First-principles data

[HSE06 hybrid DFT] CaPt2GaSi (space group P4/nmm): DOS near E_F (about ±0.2 eV) = 0.451 states/eV per atom
[mBEEF] LiOsF6 (space group R-3, No. 148): largest single-site spin moment (m_max) = 2.261 μB
[GGA-PBEsol] Ga7N2P5 (space group I-4m2, No. 119), Cd-for-Ga substitution (site 4 of 4), 7.14% Cd: calculated gap between the highest occupied and lowest unoccupied levels = 0.000 eV
[DFT-LDA] TiAlCu6 (space group Pmm2, No. 25): DOS near E_F (about ±0.4 eV) = 0.461 states/eV per atom
[WC] YSc4AlN6 (space group Cm, No. 8), C-for-N substitution (next to 1 Al, 3 Sc and 2 Y), 1 in 12 (remark: doubtful: it includes the strain energy of another functional's geometry): energy of substitution = 4.53 eV
[HSEsol] Ta3NbV2C6 (space group P4mm), neutral V vacancy (site 2 of 2), 48-atom cell: DOS near E_F (about ±0.4 eV) = 0.291 states/eV per atom
[PET-OMat-S (machine-learned potential)] Ca2Zn4Ga3Si (space group P-4m2, No. 115), Ag-for-Zn substitution (site 3 of 3), 1 in 12: energy of substitution = 0.14 eV
[r2SCAN meta-GGA] Ca4MgS5 (space group Immm, No. 71): mean atomic volume = 22.1 Å3/atom
[HSE12] SnSi3 (space group P-4m2, No. 115): calculated largest energy gap near the Fermi level = 0.790 eV, calculated gap between the highest occupied and lowest unoccupied levels = 0.790 eV
[HISS] Cs3Na3As2 (space group R-3m), Pb substituting for Na, 1 in 12 (remark: doubtful: the cell's symmetry or starting geometry may have kept it from a lower structure): net spin magnetization integrated over the cell = 3 μB, largest single-site spin moment (m_max) = 0.443 μB
[HSE06 hybrid DFT] TiNiAl5 (space group R3m), Si substituting for Al (site 5 of 5), 1 in 20: energy of substitution = 0.03 eV
[r²SCAN+rVV10] InGa2P2Sb (010) surface (space group Imm2, No. 44), 4.1 Å film: CBM depth below vacuum = 3.68 eV
[DFT-LDA] Ti3C2N (space group Immm) (remark: doubtful: it includes the strain energy of another functional's geometry): ΔH_f = -1.38 eV atom⁻¹
[GGA-PBEsol] Rh2NiGe (110) surface (space group Fm-3m, No. 225), 4.2 Å film: electron work function = 4.93 eV
[HSE06 hybrid DFT] Hf5W (space group Cmmm, No. 65): ΔH_f = 0.12 eV atom⁻¹
[DFT-LDA] Cu2SiS3 (010) surface (space group Fdd2, No. 43), 11.0 Å film (remark: doubtful: the result may owe much to the strain of another method's geometry): calculated E_g = 1.10 eV [experiment: bulk Cu2SiS3 (Cc): band gap = 2.56 eV (powder)]